r2SCAN predicts that Ca2Al3Si3O13 in P21/m has a volume of 10.7 A^3/atom.

r2SCAN predicts that V12Sn3As in Pmmm has a volume of 14.7 A^3/atom.

r2SCAN predicts that Y3BSe2 in Fddd has a volume of 22.7 A^3/atom.

r2SCAN predicts that erbium disilicate (Er2Si2O7) in P21/c has a volume of 12.6 A^3/atom. In the lab, Er2Si2O7 (P21/c) shows a volume of 12.69 Å³/atom (diffraction).

r2SCAN gives TiTaB3 in Cmcm a volume of 9.6 A^3/atom.

r2SCAN+rVV10 predicts that CsNaB2Br8 in P-3 has a volume of 28.8 A^3/atom.

r2SCAN gives Na2Cu(SO4)2·6H2O in P21/c a volume of 9.6 A^3/atom. Experiment gives it a volume of 10.97 Å³/atom (291 K, diffraction).

r2SCAN gives Sc2NbPd9 in P4/mmm a volume of 15.5 A^3/atom.

r2SCAN+rVV10 predicts that Tl2AgUSe4 in P2/m has a volume of 27.0 A^3/atom.

r2SCAN predicts that Mn3Pt4Al in I4/mmm has a volume of 14.7 A^3/atom.

r2SCAN+U+rVV10 predicts that MnAl2I6Br2 in C2/m has a volume of 37.8 A^3/atom.

r2SCAN predicts that La2Ru3Si in R-3m has a volume of 18.4 A^3/atom.

r2SCAN gives Sr2Au15Sb2 in R-3m a volume of 20.7 A^3/atom.

r2SCAN predicts that Ta3Fe2Ru in P4/mmm has a volume of 14.9 A^3/atom.

r2SCAN+rVV10 gives Tl3PaI2Br6 in C2/m a volume of 39.7 A^3/atom.

r2SCAN predicts that BaCdP4O12 in P21/c has a volume of 14.0 A^3/atom. Experimentally, it has a volume of 13.77 Å³/atom (diffraction).